DFT results

Fe1 O5 Si1 Ti1 (space group #9) by r²SCAN → atomic volume 11 Å3/atom
alpha-plumbous fluoride (space group #62) by HSE → calculated band gap 5.3 eV [expt.: PbF2 (Fm-3m): band gap 5.84 eV (298 K, reflectance)]
Ag1 Br1 Cl4 Cs1 La1 (space group #46) by r²SCAN+rVV10 → atomic volume 29 Å3/atom
tin(IV) oxide (space group #87) by DD-r²SCANH with spin-orbit coupling → calculated band gap 5.3 eV [expt.: SnO2 (P42/mnm): band gap 3.5 eV (n-type electrode)]
Ga3 Gd6 Pd1 (space group #8) by r²SCAN → largest local moment 7.36 μB, volume magnetization μ_0M 2.15 T, absolute spin polarisation at the Fermi level 3 %, energetic preference for ferromagnetism over the lowest-lying alternative ordering 19 meV per magnetic atom
Ca3 Lu1 (space group #221) by r²SCAN → atomic volume 39 Å3/atom
Li4 Pd4 Sc5 (space group #139) by GGA-PBE → atomic volume 19 Å3/atom
Ca1 Eu3 Pt4 (space group #25) by GGA-PBE → density 10.93 g/cm³, E_compound − E_competing phases 3 meV per atom, atomisation energy per atom 4.68 eV atom⁻¹, DOS at E_F 1.53 per eV per atom
B1 K1 O4 Si1 (space group #150) by r²SCAN → E_f -2.6 eV atom⁻¹
Be3 Cl2 O8 S2 (space group #82) by HSE → calculated smallest direct band-gap energy E_g,dir 8.24 eV, density 2.34 g/cm³, E_compound − E_competing phases 41 meV per atom
In1 K1 Te1 (space group #194), start: r²SCAN by GW (G0W0@r²SCAN) → calculated band gap 1.3 eV
O7 S1 Ti2 (space group #33) by r²SCAN → electronic contribution to the dielectric constant from r2SCAN 3.22
Na1 Sn2 Zn1 (space group #20) by r²SCAN → calculated band gap 0.0 eV
K1 O3 Ru1 (space group #148) by r²SCAN+rVV10 → largest local moment 1.58 μB, volume magnetization μ_0M 0.49 T
Be1 Cu3 Gd1 Pt1 (space group #160) by r²SCAN → largest local moment 7.05 μB, volume magnetization μ_0M 0.00 T, absolute spin polarisation at the Fermi level 0.0 %, energetic preference for ferromagnetism over the lowest-lying alternative ordering -4 meV per magnetic atom
Co15 Cu2 Lu2 (space group #166) by r²SCAN → largest local moment 1.90 μB, volume magnetization μ_0M 1.24 T, absolute spin polarisation at the Fermi level 54 %
As1 Na1 S1 Se1 (space group #6) by rev-vdW-DF2 → E_f -0.6 eV atom⁻¹
Co1 Cu1 K1 Se2 (space group #66) by r²SCAN+rVV10 → E_f -0.6 eV atom⁻¹
Gd1 I6 La1 (space group #148) by r²SCAN+rVV10 → atomic volume 48 Å3/atom
SrCa2H4Te (space group P4/mmm), gap: HSE06, wavelength: 589, thickness: 500 by r²SCAN with independent particles and HSE06's gap, at 589 nm → refractive index at 589 nm (for photon energies below the direct gap) 2.36, birefringence at 589 nm (if below the direct band gap) 0.003
Fe3 Ir3 Ni1 Rh1 (space group #160) by r²SCAN → largest local moment 3.39 μB, volume magnetization μ_0M 0.26 T, absolute spin polarisation at the Fermi level 61 %, energetic preference for ferromagnetism over the lowest-lying alternative ordering -67.7 meV per magnetic atom
Br2 Eu2 H4 Zn1 (space group #5) by the Hubbard-I limit (on PBEsol, with multiplets scaled to measurement) → f-ion oxidation state (Hubbard-I) 2
TiRhSi (space group Pnma) by r²SCAN → atomic volume 14 Å3/atom
F12 P2 Pb1 (space group #115) by r²SCAN+rVV10 → E_f -2.8 eV atom⁻¹
silver tetrathioarsenate (space group #31) by r²SCAN+rVV10 → density 5.02 g/cm³, atomisation energy per atom 3.24 eV atom⁻¹
Ge1 O6 Tc2 (space group #136) by r²SCAN → atomic volume 10 Å3/atom
CsTl2TaTe4 (space group I-42m) by HSE → calculated smallest direct band-gap energy E_g,dir 2.42 eV
Al1 Hf1 Ir1 (space group #189) by r²SCAN → E_f -1.0 eV atom⁻¹
indium(III) molybdate (space group #5) by GGA-PBE → density 3.11 g/cm³, E_compound − E_competing phases 59 meV per atom, atomisation energy per atom 5.40 eV atom⁻¹
F12 Fe5 Na2 (space group #2) by r²SCAN+U → E_f -2.6 eV atom⁻¹
Cu1 Mo3 Se3 (space group #176) by r²SCAN → atomic volume 22 Å3/atom
cubic perovskite caesium magnesium fluoride by HSE → calculated band gap 9.0 eV